Calculated properties

formula  symmetry  case  method  theoretical band gap E_g [eV]  experimental value
O6 Ta2 Yb1  No. 62  -  r2SCAN  0.17  -
Ba1 K1 Nb1 O6 Ti1  No. 6  -  HSE06  3.67  -
As1 P7  No. 1  -  HSE06  1.72  -
O1 Ti3  No. 167  -  r2SCAN  0.00  -
F3 O3 Re1 Tl2  No. 156  start: r²SCAN  GW (G0W0@r²SCAN)  5.12  -
Ir1 La1 Ru3 Sn6 Te6  No. 148  -  DD-RSH-CAM with spin-orbit coupling  0.39  -
B4 F34 Mg3 Sb4 Si1  No. 146  -  r²SCAN+rVV10  5.32  -
Cs3 F2 O6 Sc1 Si2  No. 164  -  G0W0 with spin-orbit coupling  7.59  -
Y2ScIrS6  P21/c  -  HSE06  1.80  -
Al2 Ge1 Hg1 Sb4  No. 121  -  HSE06  0.68  -
Ga6 Li1 Si1  No. 166  -  r²SCAN+rVV10  0.32  -
ordered Mg₀.₇₅Cd₀.₂₅Te₂  No. 148  -  HSEsol  1.39  -
LiIn4AlSe3S5  R3m  -  HSE06  1.42  -
O5 Ti3  No. 36  -  r²SCAN+U  0.59  O5 Ti3 (C2/m): band gap = 0.14 eV
O7 Sr9  No. 187  -  r²SCAN+rVV10  0.00  -
As1 Ga1 Mg1 S1  No. 160  -  HSE06  1.96  -
Al1 Nb1 O3  No. 187  -  r2SCAN  1.44  -
Ga2 Hf6 O1  No. 225  -  HSE06  0.30  -
LiAlP2S6  P-31c  -  HSE06+D3  3.55  -
K1 Mg1 O4 P1  No. 173  -  PBEsol  4.70  -
B4 O12 Si3  No. 220  -  HSE06  7.99  -
KAu  P63/mmc  -  HSE06  0.00  -
2H-TaSe2  P63/mmc  -  r2SCAN  0.24  band gap = 0 eV (2H, a metal, no gap)
Nb3 Ru2 Tc2 Zn2  No. 139  -  PBEsol  0.00  -